Formula  Space group  System  experiment  Theory  Volume [Å^3/atom]
Ca2PtO4  Pbam  -  -  vdW-DF-cx  12.5
NbSbS  Immm  -  -  HSE  19.8
BaMgTe2  Cm  -  -  LDA  32.2
VP4  C2/c  (100)-plane biaxial strain: -0.8%  -  LDA  15.0
KAgAcScSe4  P2/m  -  -  HSE  27.6
Ti3S2Se4  P3m1  (0001)-plane biaxial strain: +1%  -  r²SCAN+D3(BJ)  21.2
Ge3Bi2SeTe5  R3m  -  -  LDA  28.1
Y3InAg2  P-3m1  -  -  PET-OMAD-S (machine-learned potential)  23.9
Ta6Zn2AlIn3  I4mm  -  -  PET-OMAD-S (machine-learned potential)  17.3
Mg3Sc4Cu  P4/mmm  -  -  r²SCAN  21.8
Na2NiSnTe4  I-4  -  -  GGA-PBEsol  29.7
BaCdAsH  P4/nmm  -  -  r²SCAN  23.3
Sn2GeSi  Pmm2  (001)-plane biaxial strain: -0.75%  -  GFN1-xTB (tight binding)  27.5
Pt2IBr3  P1  -  -  r²SCAN  30.6
Ga2Al2P3N  R3m  -  -  mBEEF  17.7
La2GeTiO6  R-3  -  -  GGA-PBEsol  13.2
Mg2BeSTe2  Imm2  -  -  r²SCAN  26.1
GaCl  Cmcm  +1.6% uniaxial strain along [001]  -  rVV10  25.7
anti-CdCl2-type Y2C  -  -  volume = 22.71 Å³/atom (diffraction)  LDA  21.7
VCr3  Immm  -  -  SevenNet-0 (machine-learned potential)  11.9
Sr2As  I4/mmm  -  -  GAM  35.2
ZnO  -  (11-20)-plane biaxial strain: -0.8%  unstrained ZnO (P63mc): volume = 11.80 Å³/atom (diffraction)  GGA-PBEsol  11.7
Mg2Hg2Se3Te  R3m  (11-20)-plane biaxial strain: +1%  -  GGA-PBEsol  29.3
Ca2Ni  I4/mcm  -  -  GGA-PBEsol  24.8
Cd3ZnS3Te  Pm  (010)-plane biaxial strain: +0.5%  -  MACE-MPA-0+D3(BJ) (machine-learned potential)  26.0
ZnGa2SnN4  I-42m  -  -  PET-OMat-S (machine-learned potential)  12.8
K3HF2  Immm  -  -  GGA-PBEsol  19.5
MgZn3S3Te  P3m1  -  -  BEEF-vdW  23.5
cristobalite-type BAsO4  I-4  (110)-plane biaxial strain: -2.4%  unstrained BAsO4 (I-4): volume = 11.26 Å³/atom (diffraction)  PET-MAD-S 1.6 (machine-learned potential)  11.1
Cs3F2Br  P-3m1  -3% biaxial strain in the (10-10) plane  -  r²SCAN  32.1
KRbTl2O2  Cm  -  -  r²SCAN+D3(BJ)  24.0
RbGaH4  F-43m  (111)-plane biaxial strain: +1%  -  r²SCAN+D3(BJ)-ATM  17.6